Simulation summary

half-Heusler ZrCoSb in No. 216
functional: HSE06+D3
elastic constant C33: 344 GPa
elastic constant C44: 86.1 GPa
elastic constant C66: 86.1 GPa

LiF in No. 225
functional: vdW-DF2
elastic constant C33: 111 GPa
elastic constant C44: 62.6 GPa
elastic constant C66: 62.6 GPa
measured: C44 65 GPa (rocksalt, low-temperature limit)

LaPO4 in P21/c
functional: optB88-vdW
elastic constant C33: 185 GPa
elastic constant C44: 46.5 GPa
elastic constant C66: 45.2 GPa

cubic TiC
functional: r2SCAN0
elastic constant C33: 565 GPa
elastic constant C44: 221 GPa
elastic constant C66: 221 GPa
measured: C44 178 GPa (halite, single crystal)

zinc-blende InP in No. 216
functional: rev-vdW-DF2
elastic constant C33: 88.1 GPa
elastic constant C44: 40.9 GPa
elastic constant C66: 40.9 GPa
measured: C44 45.6 GPa (zincblende, 300 K)

tetragonal zircon BiVO4 in I41/amd
functional: vdW-DF3-opt2
elastic constant C33: 270 GPa
elastic constant C44: 35.1 GPa
elastic constant C66: 8.7 GPa

scheelite-type BaMoO4
functional: vdW-DF-cx
elastic constant C33: 84.4 GPa
elastic constant C44: 28.3 GPa
elastic constant C66: 34.8 GPa

Be in No. 194
functional: optB86b-vdW
elastic constant C33: 381 GPa
elastic constant C44: 166 GPa
elastic constant C66: 141 GPa
measured: C33 336.4 GPa (hcp, single crystal, 298 K), C44 163 GPa (hexagonal, single crystal, 298 K, adiabatic), C66 132.8 GPa

Lu2O3 in No. 206
functional: HSEsol
elastic constant C33: 256 GPa
elastic constant C44: 86.5 GPa
elastic constant C66: 86.5 GPa

NH4Cl in No. 215
functional: rev-vdW-DF2
elastic constant C33: 46.8 GPa
elastic constant C44: 14.6 GPa
elastic constant C66: 14.6 GPa

LiCaAlF6 in No. 163
functional: vdW-DF-cx
elastic constant C33: 103 GPa
elastic constant C44: 49.8 GPa
elastic constant C66: 38.3 GPa

beta-GaS
functional: LAK
elastic constant C33: 64.5 GPa
elastic constant C44: 6.4 GPa
elastic constant C66: 46.7 GPa
measured: C33 36.4 GPa (β, neutron scattering), C44 12 GPa (single crystal), C66 44.3 GPa (Brillouin scattering by Polian et al.)

Mg2Pb in No. 225
functional: revTPSS
elastic constant C33: 67.6 GPa
elastic constant C44: 27.5 GPa
elastic constant C66: 27.5 GPa
measured: C44 30.9 GPa

GdAlO3 perovskite
functional: BEEF-vdW
elastic constant C33: 351 GPa
elastic constant C44: 132 GPa
elastic constant C66: 146 GPa

hcp Tm in No. 194
functional: OFR2
elastic constant C33: 95.3 GPa
elastic constant C44: 31.6 GPa
elastic constant C66: 32.2 GPa
measured: C33 81.5 GPa (ultrasonic velocities at room temperature), C44 28.2 GPa (ultrasonic velocities at room temperature)

ScAlO3 perovskite in No. 62
functional: LAK
elastic constant C33: 416 GPa
elastic constant C44: 130 GPa
elastic constant C66: 167 GPa

zinc-blende InSb in F-43m
functional: r2SCAN+D4
elastic constant C33: 64.9 GPa
elastic constant C44: 29.9 GPa
elastic constant C66: 29.9 GPa
measured: C44 30.2 GPa (single crystal, 300 K)

alpha-quartz-type GaAsO4 in P3121
functional: vdW-DF-cx
elastic constant C33: 96.9 GPa
elastic constant C44: 26.0 GPa
elastic constant C66: 15.9 GPa
measured: C33 103.5 GPa (single crystal, Brillouin spectroscopy), C44 30.7 GPa (single crystal, Brillouin spectroscopy), C66 19.1 GPa (by Brillouin spectroscopy, on a single crystal)

magnetite (Fe3O4) in No. 227
functional: revPBE
elastic constant C33: 218 GPa
elastic constant C44: 57.9 GPa
elastic constant C66: 57.9 GPa
measured: C44 95.5 GPa (magnetite, spinel, single crystal, 298 K)

LaRu4Sb12 in No. 204
functional: RPBE
elastic constant C33: 177 GPa
elastic constant C44: 37.7 GPa
elastic constant C66: 37.7 GPa

zinc-blende GaSb
functional: HSE06
elastic constant C33: 87.0 GPa
elastic constant C44: 45.7 GPa
elastic constant C66: 45.7 GPa
measured: C44 43.2 GPa (ZnS type, single crystal, adiabatic)

TbPO4 in I41/amd
functional: PBEsol
elastic constant C33: 370 GPa
elastic constant C44: 71.0 GPa
elastic constant C66: 16.6 GPa

chalcopyrite CdSnAs2
functional: vdW-DF2
elastic constant C33: 52.2 GPa
elastic constant C44: 25.4 GPa
elastic constant C66: 24.4 GPa

helvite (Be3Mn4Si3O12S)
functional: PBEsol
elastic constant C33: 161 GPa
elastic constant C44: 50.9 GPa
elastic constant C66: 50.9 GPa